Calculated properties

Tl2SrTa2O7 (I4/mmm); DFT-r2SCAN; formation energy per atom: -2.66 eV atom⁻¹
CuZn2AlS4 (Pnma); B3LYP; formation energy per atom: -1.04 eV atom⁻¹
KAgPtCl6 (R3); r2SCAN+rVV10; mean atomic volume: 23.6 Å3/atom
rhombohedral ZnIn2S4 (R3m), compare: structure; DFT (LDA); V_LDA: 21.72 Å3/atom; E_form calculated within the LDA: -0.606 eV atom⁻¹; vs measured: volume 22.65 Å³/atom (diffraction)
(110)-oriented ScAg4 surface (I4/m); r2SCAN+rVV10; surface energy: 1.62 J/m²
CN|Si1Ge2Si1|H at +0.5% strain with 4×10¹² electrons per cm²; VASP (PBE, rigid bands); voltage on the gate: -2.70 V; capacitance equivalent thickness: 1.95 nm
orthorhombic Sc2Mo3O12; DFT-HSE06; calculated energy band gap: 5.14 eV
equimolar mixed monolayer of CH3, H and SH on +1%-strained Si(111); DFT-PBEsol; surface grafting energy: -0.0353 eV per site
GaP subjected to +0.6% strain with Mg impurities at a density of 1×10¹³ cm⁻³; effective-mass theory with HSE06 parameters; rms radial extent: 2.55 nm
KSi2N3 (C2), no spin; r2SCAN+rVV10; density: 3.00 g cm⁻³; energy of cohesion: 5.26 eV atom⁻¹
Ge in Si(001) at −1.5% strain under H at Δμ = −0.15 eV; DFT-r2SCAN; surface energy (E_surf): 0.454 J/m²; chemical potential Δμ at clearing: -1.05 eV; distance to the nearest boundary in the phase diagram: 0.0081 eV; energy of the segregated relative to the unsegregated state: -0.0203 eV
Ni (Fm-3m), no spin; DFT-r2SCAN; density: 9.38 g cm⁻³; energy of cohesion: 4.53 eV atom⁻¹; N(EF): 3.422 per eV per atom; vs measured: Ni (Fm-3m): density 8906 kg/m³ (293 K), cohesive energy 102.8 kcal/mol (298 K)
PdPb3 (Cmce), (100) surface; r2SCAN+rVV10; work function: 3.90 eV
CdI (I4/mmm); r2SCAN+rVV10; density: 5.86 g cm⁻³; decomposition energy ΔEd (compound minus competing phases): 130 meV per atom; energy of cohesion: 1.79 eV atom⁻¹
NbRhSn (F-43m); r2SCAN+rVV10; formation energy per atom: -0.58 eV atom⁻¹
InGe2SbO8 (C2/c); an optimally tuned hybrid with spin-orbit coupling; calculated energy band gap: 4.15 eV
SrZnO2 (Pnma); DFT-HSE06; calculated Eg (direct): 3.90 eV; vs measured: SrZnO2 (Pnma): band gap 3.95 eV (nanostructure, optical absorption edge)
Mg4Cu3As4 (P-42m); DFT-r2SCAN; net magnetic moment μ: 0.00 μB per atom
GaAs grown at 400 °C (anion share 0.65) with Cd at a doping level of 10^20 cm⁻³; VASP (PBEsol) (remark: in holes, at the solubility limit); doping limit in cm⁻³ (log10): 18.74
AcPt2Sn (Pmma); r2SCAN+rVV10; formation energy per atom: -0.98 eV atom⁻¹
scheelite-type BiAsO4; DD-r2SCANH with spin-orbit coupling; calculated energy band gap: 4.50 eV
(0001)-oriented LaAl2Ge2 surface (P-3m1); DFT-r2SCAN; surface energy: 0.83 J/m²
BeZr6Cl12 (R-3); r2SCAN+rVV10; density: 3.70 g cm⁻³; decomposition energy ΔEd (compound minus competing phases): -14 meV per atom; energy of cohesion: 4.88 eV atom⁻¹
MoIrPd2 (P2/m); DFT-r2SCAN; density: 14.02 g cm⁻³; decomposition energy ΔEd (compound minus competing phases): 41 meV per atom; energy of cohesion: 5.40 eV atom⁻¹; N(EF): 0.86 per eV per atom
Cs2AgSbCl6 (R-3m); r2SCAN+rVV10; mean atomic volume: 30.1 Å3/atom; vs measured: Cs2AgSbCl6 (Fm-3m): volume 30.32 Å³/atom (213 K, diffraction)
Ti2AlSi3 (Amm2); DFT-r2SCAN; mean atomic volume: 14.5 Å3/atom
Na2SnTe2 (Pnma); DFT-HSE06; calculated energy band gap: 1.42 eV
MgPd2In2Sn (R3m); DFT (LDA); density: 7.93 g cm⁻³; N(EF): 0.38 per eV per atom
Ce3Ru2B2N3 (I4/mmm); r2SCAN+rVV10; formation energy per atom: -1.21 eV atom⁻¹
AlInP2 on GaAs at +0% strain, cation first; DFT-PBEsol; absolute value of the barrier strain: 0.247 %
KHgSnF7 (P-31c); DFT-r2SCAN; formation energy per atom: -2.46 eV atom⁻¹
Tb2MgNi2 (P4/mbm); DFT-r2SCAN (remark: 4f moments left out); net magnetic moment μ: 0.00 μB per atom